First-principles data

Task: estimate the PBE result for orthorhombic ZrTi3O8 (space group C222).
Answer: formation energy -3.1 eV atom⁻¹

Task: estimate the GFN1-xTB (tight binding) result for titanium dioxide(B) (+2.4% biaxial strain in the (001) plane).
Answer: volume per atom 11 Å³ per atom
Experimentally, unstrained TiO2 (P42/mnm) has a volume of 10.38 Å³/atom (diffraction).

Q: What does PBEsol give for orthorhombic LiCr3O8 (space group Pnnm) (+1% uniaxial strain along [001]) (remark: not the ground state)?
A: The theoretical energy band gap is 0.4 eV.

Q: What does r²SCAN+rVV10 give for tetragonal Ni2CoPtAl4 (space group P4/mmm) (on the lattice of Ru2CoPtAl4)?
A: The D(E) averaged from about 0.2 eV below to about 0.2 eV above E_F is 0.447 states/eV per atom, the spin polarisation near the Fermi level is -12.79 % and the maximum site-projected spin moment is 0.862 Bohr magnetons.

Q: What does GW (G₀W₀@PBEsol) give for Ca2ZnN2 (space group I4/mmm) (+2.4% uniaxial strain along [110])?
A: The theoretical minimum direct band gap is 1.936 eV.
In experiments on unstrained Ca2ZnN2 (crystalline Ca2ZnN2, I4/mmm), the smallest direct gap is 1.9 eV (powder).

Task: estimate the PBEsol result for monoclinic FeCo2 (space group C2/m) (-1.5% biaxial strain in the (001) plane).
Answer: longest Fe bond length in the first coordination shell 2.557 angstrom and ε_zz (z normal to the (001) plane) 1.546 %

Task: estimate the AM05 result for HfZr3O8 (space group P-4m2) (+2.4% uniaxial strain along [110]).
Answer: volume per atom 11 Å³ per atom

Q: What does rev-vdW-DF2 give for rhombohedral TaC (tantalum carbide) (space group R3m)?
A: The volume per atom is 13 Å³ per atom.
In experiments on TaC (Fm-3m), the volume is 11.04 Å³/atom (diffraction).

Task: estimate the PBE result for tetragonal LiBeP (space group P4/nmm) (+1% biaxial strain in the (001) plane).
Answer: energy relative to the unstrained structure 1.285 meV atom⁻¹ and mean biaxial stress (tension positive) 1.643 GPa

Task: estimate the LDA (VWN) result for Ba2TiSnO6 (space group Fm-3m).
Answer: theoretical energy band gap 2.9 eV

Task: estimate the SCAN result for tetragonal CaCu2Ge2 (space group I4/mmm).
Answer: theoretical energy band gap 0.0 eV

Task: estimate the PBEsol result for tetragonal Sr2ZrNbO6 (space group P4/mmm).
Answer: D(E) averaged from about 0.2 eV below to about 0.2 eV above E_F 0.211 states/eV per atom

Task: estimate the LDA result for rock-salt cadmium telluride (space group Fm-3m) (remark: without LO-TO splitting).
Answer: maximum zone-center phonon frequency (no LO-TO splitting) 102 1/cm
Experiment gives CdTe (F-43m) a highest zone-centre phonon of 141 cm⁻¹ (Raman scattering).

Q: What does HSE06@PBE give for tetragonal WMoO6 (space group P4mm) (-0.8% biaxial strain in the (001) plane)?
A: The theoretical minimum direct band gap is 1.824 eV.

Task: estimate the LDA result for L11 CuNi (space group R-3m).
Answer: formation energy 0.0 eV atom⁻¹

Task: estimate the PBEsol result for trigonal Sc5InN6 (space group P-3m1) (remark: doubtful: the gap is so narrow that the bands may be inverted).
Answer: m_e* 0.32 m_e

Q: What does LDA give for monoclinic In3Ga2AlP6 (space group Cm)?
A: The hole eff. mass (directional harmonic avg.) is 0.189 m_e.

Task: estimate the LDA result for trigonal GaAl5P6 (space group P3m1).
Answer: theoretical minimum direct band gap 1.842 eV

Task: estimate the PBEsol result for cubic KMoIn2F6 (space group Fm-3m).
Answer: net spin moment 0.3 μB/atom

Q: What does PW91 give for wurtzite gallium phosphide (space group P6_3mc) (+2.4% uniaxial strain along [11-20], other dimensions held)?
A: The m_e* is 0.18 m_e.
In the lab, GaP (F-43m) shows an electron mass of 0.25 m_e (n-type, cyclotron mass, B along [100], pulsed-field cyclotron resonance).

Task: estimate the PBE result for monoclinic PbHfO3 (lead hafnate) (space group Cm) (remark: doubtful).
Answer: m_e* 1.45 m_e

Q: What does PET-OMat-S (machine-learned potential) give for orthorhombic PdAu5Sn2 (space group Pmm2) (remark: without LO-TO splitting)?
A: The maximum zone-center phonon frequency (no LO-TO splitting) is 126 1/cm.

Q: What does optB88-vdW give for NbW3Se8 (space group Pmm2)?
A: The formation energy is -0.6 eV atom⁻¹.

Task: estimate the PBE result for tetragonal LaYAl2O6 (space group I-42m).
Answer: formation energy -3.3 eV atom⁻¹